Simulation summary

| Compound | Space group | Case | Method | Remark | Result | lab value |
|---|---|---|---|---|---|---|
| CsHf2N3 | P-3m1 | - | DFT-PBEsol | without LO-TO splitting | highest Γ-point phonon frequency 618 cm-1 | - |
| GaAl3N4 | R-3m | +0.75% uniaxial deformation along [1-100] | DFT-r2SCAN | - | c-axis lattice parameter 28.30 angstrom; density ρ 5.014 g/cm^3; average nearest-neighbor distance ⟨dNN⟩ 2.031 angstrom; distance from aluminum to the closest atom in its first coordination shell 2.020 angstrom; longest Al bond length in the first coordination shell 2.048 angstrom; mean lateral strain ε_lat -0.125 % | - |
| In4SnSb | P4/mmm | - | PET-OMat-S (machine-learned potential) | - | ΔEf 0.04 eV per atom | - |
| gahnite (zinc aluminate) | - | -2.25% uniaxial deformation along [111] | mBEEF | - | V/N 9.3 A^3/atom | unstrained ZnAl2O4 (Fd-3m): volume 9.44 Å³/atom (diffraction) |
| NbRuPd | P63/mmc | - | DFT-PBEsol | - | ρλ figure of merit for basal-plane transport 14.13 10⁻¹⁶ Ω m²; ρλ product along [001] 9.315 10⁻¹⁶ Ω m²; Poisson's ratio (Voigt–Reuss–Hill average) 0.344; polycrystalline P-wave velocity 5.793 km s⁻¹; S-wave velocity of the polycrystalline material 2.827 km s⁻¹; Debye temperature derived from elastic moduli 382.4 K | - |
| LaAg2Zn | R-3m | constrained to the SrAg2Zn lattice | DFT-PBEsol | - | mean density of states in a window of roughly ±0.2 eV centred on EF 0.860 states/eV per atom; average band velocity magnitude at EF 4.161 10⁵ m/s; intraband plasma frequency ωp (isotropic average) 4.831 eV; Drude ħω_p (ab-plane component) 5.460 eV; bare c-axis plasma frequency ωp,c 3.222 eV; bulk resistivity × MFP, directional mean 11.84 10⁻¹⁶ Ω m² | - |
| BaSrSb | P4/nmm | - | HSE12s+SOC | - | mean density of states in a window of roughly ±0.2 eV centred on EF 1.437 states/eV per atom | - |
| SnSi2Ge3 | Imm2 | - | DFT-r2SCAN | - | calculated min. direct gap 0.814 eV | - |
| ZrRu2Zn | P4/mmm | - | HSE12s | - | lowest ω_opt(Γ) (< 0 if imaginary) 103.2 cm-1 | - |
| Ta3W4Ru | Pmm2 | - | DFT-r2SCAN | - | calculated energy gap 0.00 eV | - |
| AuRhCu2 | P4/mmm | - | DFT-PBEsol | - | ρλ product along [001] 9.291 10⁻¹⁶ Ω m²; Poisson's ratio (Voigt–Reuss–Hill average) 0.395; polycrystalline P-wave velocity 4.370 km s⁻¹; S-wave velocity of the polycrystalline material 1.821 km s⁻¹; Debye temperature derived from elastic moduli 258.8 K | - |
| CsRbAgSb | Ama2 | - | DFT-r2SCAN | - | V/N 40.5 A^3/atom | - |